Computed values

PbS4Sc2 (Pnma, no. 62) by PBE -> electron effective mass m* 0.70 m_e
orthorhombic perovskite BaO3Ti by PBEsol -> total energy with respect to the P4mm structure -1.03 meV atom⁻¹
AlIn2Sb3 (I-4m2, no. 119), under biaxial strain of -0.5% in the (001) plane by PBEsol -> minimum optical phonon frequency ω_min at the Γ point (imaginary modes negative) 38.13 cm^-1
ordered GeS1.5Se0.5, sheet, lattice parameters set to Sn2S3Se values by PBE (remark: doubtful) -> IP 6.72 eV
HfS2, sheet by PET-OMat-S (machine-learned potential) -> average in-plane Young's modulus of the sheet 72.33 N/m
AlAuSeTe (P3m1, no. 156), under an applied pressure of 2 GPa by PBE -> volume 27.6 A^3/atom
MoSeTe (P63mc), +0.5% biaxial strain in the (0001) plane by PBE+D3(BJ) -> energy relative to the unstrained structure 0.547 meV atom⁻¹, ⟨σ∥⟩ (tension positive) 0.916 GPa
Ga2MnRu (P4/mmm, no. 123), under an applied pressure of 6 GPa by LDA (remark: doubtful) -> maximum site-projected spin moment 1.894 μ_B
alpha-MoSi2, -0.8% uniaxial deformation along [110] by PBEsol -> volume 13.2 A^3/atom [measured: unstrained MoSi2 (I4/mmm): volume 13.42 Å³/atom (diffraction)]
FeMnCoNi (Pmmm) by PBE -> computed band-gap energy 0.00 eV
ordered SnS1.5Se0.5 (Imm2, no. 44), under biaxial strain of -0.75% in the (001) plane by mBJ -> computed smallest direct gap 1.403 eV
HfPd2Te4Se2 (P3m1), -1.6% biaxial strain in the (0001) plane by PBE+D3(BJ) -> mean density of states in a window of roughly ±0.2 eV centred on EF 0.487 states/eV per atom, energy relative to the unstrained structure 4.479 meV atom⁻¹, ⟨σ∥⟩ (tension positive) -1.817 GPa
B2 WMo (Pm-3m) by PBE -> C44 122.5 GPa, ν (Hill average) 0.294, polycrystalline longitudinal elastic wave velocity vl 5.654 km/s, transverse wave speed cT in a polycrystalline solid 3.054 km/s, Debye characteristic temperature from elastic data 403.0 K
orthorhombic FeS2, under biaxial strain of +1.5% in the (001) plane by LDA -> volume 13.0 A^3/atom [measured: unstrained FeS2 (Pnnm): volume 13.61 Å³/atom (diffraction)]
Co6FeRuSi8 (R3, no. 146) by PBE (remark: doubtful: it includes the strain energy of another functional's geometry) -> formation energy -0.54 eV atom⁻¹
MgPbO2 (P4mm) by PBE0@PBE -> computed band-gap energy 3.37 eV
AlAsCa2O6 (Fm-3m, no. 225), under an applied pressure of 6 GPa by PBE (remark: doubtful) -> directionally averaged hole effective mass (harmonic mean) 0.932 m_e
ordered Ga0.2Al0.8As (R3m, no. 160), under biaxial strain of +1% in the (11-20) plane by PBEsol -> energy relative to the unstrained structure 2.028 meV atom⁻¹, ⟨σ∥⟩ (tension positive) 1.454 GPa
Ti3Pt3Ge2Si (I-4m2), +4.5% biaxial strain in the (001) plane by PBE -> volume 18.3 A^3/atom
S (P3_221, no. 154) by PBE -> C33 92.67 GPa, C44 0.80 GPa, ν (Hill average) 0.252 [measured: S (amorphous, glassy): Poisson's ratio 0.379 (273 K)]
SSeW, sheet, in-plane strain: -2%, biaxial by SevenNet-0 (machine-learned potential) -> minimum optical phonon frequency ω_min at the Γ point (imaginary modes negative) 131.0 cm^-1
Na6GeO (P-6m2) by PBE -> density 2.030 g/cm³, mean nearest-neighbor separation 2.706 Å, lattice parameter along the a axis 5.038 Å, lattice parameter c 8.435 Å, average of the 5 shortest interatomic distances from the Ge site 2.865 Å
S5Se2TeTi4 (Cm, no. 8), lattice parameters set to Sn4S5TeSe2 values by r2SCAN -> mean nearest-neighbor separation 2.389 Å, average of the 6 shortest interatomic distances from the Ti site 2.597 Å
MnO6Pb2Zr (P4mm, no. 99) by PBE+U -> volume 13.6 A^3/atom